GaAlN2 [Pmmn], at 4 GPa
functional: PET-MAD-S 1.6 (machine-learned potential)
volume: 8.7 Å³/atom

K2HgTe2 [I4/mmm]
functional: PBEsol+D3(BJ)
volume: 40.7 Å³/atom

LiInSSe [I2₁2₁2₁, No. 24]
functional: r2SCAN meta-GGA
remark: without LO-TO splitting
highest zone-center phonon: 356 cm-1

Hf₂Co₃Al [Cmmm, No. 65]
functional: r2SCAN meta-GGA
formation energy: -0.44 eV/atom

scheelite-type strontium tungstate, +1.5% uniaxial strain along [110]
functional: r2SCAN meta-GGA
remark: without LO-TO splitting
highest zone-center phonon: 931 cm-1
measured: unstrained SrWO4 (I41/a): highest zone-centre phonon 921 cm⁻¹ (room-temperature Raman scattering)

HfAuIn [F-43m, No. 216], +2% biaxial strain in the (001) plane
functional: r2SCAN meta-GGA
volume: 22.5 Å³/atom

LaYO3 [R-3]
functional: DD-PBE0
calculated smallest direct gap: 6.465 eV

Cs4Pt2S2TeSe [Cm]
functional: PET-OMat-S+D3(BJ) (machine-learned potential)
transverse speed of sound in a polycrystal: 1.369 km/s
elastic Debye temperature: 144.5 K